First-principles data

| Crystal | Space group | Theory | Volume per atom [Å^3/atom] | expt. |
|---|---|---|---|---|
| Mo3Zr2C5 | #187 | r²SCAN | 11.2 | - |
| Cd2GeSiAs4 | I-4 | r2SCAN+rVV10 | 24.3 | - |
| Rh3Ni7Ca2 | #191 | r²SCAN | 14.6 | - |
| hexagonal close-packed Mg | - | r2SCAN+rVV10 | 22.5 | volume 23.79 Å³/atom (diffraction) |
| GaAgS2 | #33 | r2SCAN+rVV10 | 21.3 | GaAgS2 (I-42d): volume 21.30 Å³/atom (diffraction) |
| InZr3C2 MAX phase | - | r²SCAN | 16.6 | - |
| RhCu3H | P3m1 | DFT-LDA | 9.8 | - |
| Mn2Ni3Bi4 | P42/m | r²SCAN | 21.0 | - |
| Sc23GdPTe12S23 | #6 | r2SCAN+rVV10 | 25.0 | - |
| WSc2O6 | #150 | HSE | 11.7 | - |
| Al2ZnGeN4 | #31 | r²SCAN | 10.9 | - |
| Li7BaCo10Al12 | Amm2 | r²SCAN | 15.2 | - |